| compound | space group | case | functional | remark | result | lab value |
|---|---|---|---|---|---|---|
| BaSrHfSnO6 | Pmmm | -1.6% uniaxial strain along [010] | DFT-LDA | - | m_h* (harmonic average over directions) 1.148 m0 | - |
| trigonal HgO | P3221 | - | revPBE+D3(BJ) | - | volume per atom 17.0 Å^3/atom | HgO (Imm2): volume 16.13 Å³/atom (diffraction) |
| trigonal InGaAs2 | P3m1 | -2% biaxial strain in the (10-10) plane | PET-OMat-S (machine-learned potential) | - | lowest q = 0 optical phonon frequency ν_opt (minus sign if imaginary) 39.44 1/cm | - |
| tetragonal RuNiAl3 | I4mm | -2% biaxial strain in the (110) plane | GGA-PBE | - | out-of-plane strain ε_⊥ for the (110) orientation 1.326 % | - |
| trigonal ZrHfMo4N6 | P-3m1 | - | GGA-PBE | - | volume per atom 10.8 Å^3/atom | - |
| orthorhombic Nb2VN3 | Immm | at 3 GPa | WC | - | mean density of states in a window of roughly ±0.2 eV centred on E_F 0.590 states/eV per atom; spin polarisation near the Fermi level 16.44 %; maximum spin magnetic moment on a single atom 0.785 μ_B | - |
| monoclinic InGa5PAs5 | Cm | +3% biaxial strain in the (010) plane, other dimensions held | GGA-PBE | - | E_strained − E_unstrained 17.71 meV/atom; average in-plane normal stress (+ tensile, − compressive) 3.836 GPa | - |
| orthorhombic SiGeO4 | Cmmm | +3% uniaxial strain along [001] | GGA-PBE | - | theoretical E_g^dir 2.382 eV | - |
| hexagonal Sc12MnCoTe4 | P-62m | at 4 GPa | GGA-PBE | - | mean density of states in a window of roughly ±0.4 eV centred on E_F 0.981 states/eV per atom | - |
| tetragonal BiMnCrO6 | P42nm | - | PBE+U | - | volume per atom 11.5 Å^3/atom | - |
| GaAlPAs | Pmm2 | - | GGA-PBEsol | - | static dielectric constant ε_0 12.5 | - |
| orthorhombic FeMnPtNi | Pmmm | - | PET-OMat-S (machine-learned potential) | not the ground state | B_0 110 GPa | - |
| CsCl-type AgZn | - | -1.5% biaxial strain in the (001) plane | GGA-PBE | - | volume per atom 16.3 Å^3/atom | unstrained AgZn (Pm-3m): volume 15.72 Å³/atom (diffraction) |
| ScGa2AlN4 | Pm | - | GW (G₀W₀@PBE) | - | theoretical E_g 3.73 eV | - |
| trigonal B2NP | P3m1 | - | DFT-LDA | without LO-TO splitting | top zone-centre optical mode 986 1/cm | - |
| trigonal NbSe2 | P-3m1 | on the lattice of NbS2 | rev-vdW-DF2 | - | mean density of states in a window of roughly ±0.2 eV centred on E_F 0.513 states/eV per atom; avg. Fermi velocity v_F 5.562 10⁵ m/s; Voigt–Reuss–Hill shear modulus 58.57 GPa; E_Hill 146.7 GPa; elastic constant C11 203.5 GPa; elastic constant C12 54.13 GPa | - |